Computed values

Cd3STe2 (space group Imm2), under biaxial strain of -2% in the (001) plane by Stillinger-Weber (force field) -> volume per atom 30.0 Å3/atom
HfTiNbCu (space group P4mm), lattice parameters set to HfTiNbAu values by DFT (PBEsol) -> calculated band gap 0.00 eV
ordered Sc0.75Al0.25N (space group R-3m), under biaxial strain of -1% in the (0001) plane by PBEsol on HSE06 bands + spin-orbit coupling -> electron mobility averaged over all directions at 300 K 778.3 cm²/(V s), electron mobility μ_n (avg. in strained plane, T = 300 K) 812.0 cm²/(V s), mobility of electrons along the normal to the strained plane at T = 300 K 710.7 cm²/(V s), hole mobility at 300 K averaged over x, y and z 416.8 cm²/(V s), mean in-plane hole mobility at 300 K (plane of strain) 315.8 cm²/(V s), mobility of holes along the normal to the strained plane at T = 300 K 618.7 cm²/(V s)
K2SnWO6 (space group Fm-3m) by DFT-LDA -> volume per atom 12.2 Å3/atom
Sc4ZnCd3Sn4 (space group Imm2) by rev-vdW-DF2 (remark: doubtful: it includes the strain energy of another functional's geometry) -> formation energy per atom -0.37 eV atom⁻¹
IrPt3Rh4 (space group R-3m), under 4.5 GPa pressure by optB88-vdW -> N(E) within ~0.2 eV of E_F 1.594 states/eV per atom
LaCoC2 (space group Amm2) by DFT (PBEsol) -> a-axis lattice constant 3.901 angstrom, lattice parameter b 4.518 angstrom, lattice constant c 6.010 angstrom, volumetric mass density 6.956 g/cc, average distance from each atom to its closest neighbor 1.866 angstrom
SrMgPd2Zn (space group I-4m2) by DFT (PBEsol) -> compression modulus 71 GPa
AsSBr (space group P21/m) by HSE03 -> calculated band gap 1.74 eV [experiment: AsSBr (phase not stated): band gap = 2.5 eV (temperature dependence of conductivity)]
MgCu (space group P4/mmm) by DFT (PBEsol) -> intrinsic resistivity at 300 K 4.1 uOhm cm
BaScCuS3 (space group Cmcm) by vdW-DF2 -> calculated smallest direct gap 1.094 eV [experiment: band gap = 2.06 eV (powder, diffuse reflection spectroscopy)]
SiSn (space group Imm2) by MACE-MPA-0 (machine-learned potential) -> volume per atom 28.9 Å3/atom
Mg6ZnO7 (space group I4/mmm) by DFT (r2SCAN) -> a-axis lattice constant 2.976 angstrom, lattice constant c 29.46 angstrom, volumetric mass density 4.115 g/cc, average distance from each atom to its closest neighbor 2.095 angstrom, shortest Zn nearest-neighbour distance 2.104 angstrom, d_max from Zn to its first coordination shell 2.138 angstrom
Ag3AsO4 (space group P-43n), under biaxial strain of +2% in the (001) plane by MGGAC (remark: doubtful: the gap is so narrow that the bands may be crossed or inverted) -> calculated band gap 0.14 eV [experiment: unstrained Ag3AsO4 (P-43n): band gap = 1.55 eV (powder, diffuse reflectance)]
RbPbTlBr6 (space group P312), under biaxial strain of +0.75% in the (11-20) plane by DD-r²SCANH -> calculated band gap 3.34 eV
RbFeSe2 (space group C2/c), +1.6% biaxial strain in the (010) plane by hybrid DFT (HSE06) -> frequency of the highest optical mode at Γ in the computed cell 297.4 cm-1, maximum site-projected spin moment 3.754 μ_B, strain energy per atom 1.903 meV atom⁻¹, average in-plane stress (σ_xx + σ_yy)/2 (tensile > 0) 0.588 GPa [experiment: unstrained RbFeSe2 (C2/c): ordered moment = 2.66 μB (powder, for Fe, neutron diffraction)]